GdAg2 (I4/mmm) by vdW-DF-cx => lattice constant a 3.706 Å, lattice constant c 9.250 Å; vs experimental value: a = 3.728, c = 9.296 Å (MoSi2 type, X-ray diffraction)
marcasite-type FeSe2 (Pnnm) by HSE06 hybrid DFT => calculated band gap 1.95 eV; vs experimental value: band gap 0.9 eV
TiCl₄ (P2₁/c) by DFT (PBEsol) => energy of formation -1.62 eV/atom
TiBe₁₂ (I4/mmm) by r2SCAN+D4 => net moment 0.00 μB/atom
CaI₂ (P3̄m1), on the r2SCAN+rVV10 structure by HSE06 hybrid DFT => calculated band gap 4.55 eV; vs experimental value: band gap 6.0 eV
GdScO3 (Pnma) by HSE06 hybrid DFT => calculated band gap 6.22 eV
Tl₂Te₃ (Cc) by revTPSS => volume 34.3 Å³/atom; vs experimental value: volume 32.91 Å³/atom (diffraction)
Ta₂AlC MAX phase (P6₃/mmc) by OFR2 (remark: without LO-TO splitting) => top optical phonon 663 cm-1